First-principles data

Within WC, a (110)-cut slab of GaN (about 8 Å thick, with B for the outermost Ga) is found to have an IP of 6.08 eV.

Within GGA-PBEsol, a neutral Cu interstitial defect in Ga2AlP3 (space group P3m1) (24-atom cell, from the pure elements) is found to have a formation energy of 1.81 eV.

Within AM05, a neutral native Se interstitial in kesterite Cu2ZnGeSe4 (32-atom cell, from the pure elements) (remark: doubtful: it includes the strain energy of another functional's geometry) is found to have a formation energy of 2.71 eV.

As measured, RbAuI3 (C2/m) has a volume of 40.85 Å³/atom (295 K, diffraction). RbAuI3 (space group C2/m) was studied in MACE-MPA-0 (machine-learned potential), where its cell volume per atom equals 44.2 Å3/atom.

Within GGA-PBEsol, Sr5Si2Se (space group P4/mmm) is found to have a density of states within about 0.4 eV of the Fermi energy of 0.657 states/eV per atom.

Within GGA-PBE, the (100) surface of MgSb2O6 (space group P42/mnm) (9.4 Å film) is found to have an electron affinity of 6.31 eV.

Al4NAs2Sb (space group Pmm2) was studied in MACE-MPA-0 (machine-learned potential) (remark: doubtful: it relaxed to a cell whose proportions differ from the given one's by over 8%), where its cell volume per atom equals 20.5 Å3/atom.

Within GGA-PBEsol, a neutral missing Al atom (site 1 of 3) in TiAl2 (space group Cmmm) (36-atom cell, Al-rich) is found to have a formation energy of 2.06 eV.

Measurements on CrSBr (Pmmn) find an optical gap of 1.32 eV (film, 7 layers, 4 K, micro-photoluminescence). An ultrathin sheet of CrSBr (space group Pmmn) (1 layer) was studied in HSE, where its theoretical energy gap equals 1.94 eV.

In experiments on Ag2GeS3 (Cmc21), the volume is 22.06 Å³/atom (diffraction). Ag2GeS3 (space group Cmc21) was studied in SevenNet-0 (machine-learned potential), where its cell volume per atom equals 23.0 Å3/atom.

In the lab, GeSe (Pnma) shows a volume of 22.57 Å³/atom (diffraction). rock salt GeSe was studied in rev-vdW-DF2, where its cell volume per atom equals 22.3 Å3/atom.

Within GGA-PBEsol, the (10-10) surface plane of WCu5 (space group P6322) (11.6 Å film) is found to have a workfunction of 4.30 eV.

Measurements on Au2InGa2 (P63/mmc) find a = 4.21, c = 12.986 Å (single crystal, 293 K, single-crystal X-ray diffraction). Au2InGa2 (space group P63/mmc) was studied in GGA-PBE, where its a equals 4.300 Å, its lattice constant c equals 13.16 Å, its density equals 10.21 g/cm^3, its mean NN distance equals 2.707 Å and its shortest interatomic distance equals 2.661 Å.

Within GGA-PBE, Na3AsSe4 (space group P-421c) is found to have a hole effective mass (harmonic mean over directions) of 0.808 m₀, a Hill shear modulus of 7.27 GPa, an aggregate Young's modulus Y (VRH) of 19.39 GPa, an elastic stiffness c11 of 33.25 GPa and an elastic stiffness c12 of 12.39 GPa.

Within GGA-PBEsol, a (001)-cut slab of MgO (about 8 Å thick, with Zn for the outermost Mg) is found to have an IP of 5.02 eV.

Within PET-OMAD-S (machine-learned potential), an ultrathin sheet of ordered Mo0.5W0.5Te2 (space group C2/m) (1 layer) (remark: doubtful: it includes the strain energy of another functional's geometry) is found to have a formation energy of -0.12 eV/atom.